Computed values

Q: What does MACE-MPA-0 (machine-learned potential) give for MgY4Se7 [Cm]?
A: The formation energy per atom is -1.77 eV per atom.

Q: What does PET-OMAD-S (machine-learned potential) give for Lu2Se3 [C2/m]?
A: The formation energy per atom is -1.63 eV per atom.

Task: estimate the PET-OMAD-S (machine-learned potential) result for BeCd2ZnS4 [R3m].
Answer: formation energy per atom -0.71 eV per atom

Task: estimate the rVV10 result for Ta2VRh [P4/mmm].
Answer: formation energy per atom -0.29 eV per atom

Task: estimate the DFT (r2SCAN) result for CuAlSnTe4 [I-4].
Answer: formation energy per atom -0.32 eV per atom

Task: estimate the vdW-DF-C09 result for YNiAgZn [R3m].
Answer: formation energy per atom -0.26 eV per atom

Task: estimate the DFT-PBEsol result for CaMgAgAlS4 [I-4].
Answer: formation energy per atom -1.21 eV per atom

Task: estimate the hybrid DFT (HSE06) result for In7Sn3 [C2/m].
Answer: formation energy per atom 0.05 eV per atom

Task: estimate the hybrid DFT (HSE06) result for Eu2Au4ZnGaIn2 [C222].
Answer: formation energy per atom -0.54 eV per atom

Task: estimate the r2SCAN+SOC result for PtCu2Al [P4/mmm] (remark: doubtful: it includes the strain energy of another functional's geometry).
Answer: formation energy per atom -0.49 eV per atom

Task: estimate the DFT-PBEsol result for CuInS2 [P3m1].
Answer: formation energy per atom -0.45 eV per atom
As measured, CuInS2 (I-42d) has a formation enthalpy of -221.7 kJ/mol.

Task: estimate the DFT (r2SCAN) result for ScInW2O8 [P-3m1].
Answer: formation energy per atom -2.46 eV per atom